rock-salt cesium chloride (Fm-3m) by r2SCAN meta-GGA (remark: without LO-TO splitting) -> highest zone-center phonon frequency 102 cm⁻¹ [experiment: CsCl (Pm-3m): highest zone-centre phonon = 101 cm⁻¹ (film, far-infrared transmission)]
MnNi3 (Pm-3m) by DFT (PBE) -> net magnetic moment 1.10 μB per atom [experiment: saturation moment per atom = 1.02 μB (Cu3Au type (L1_2))]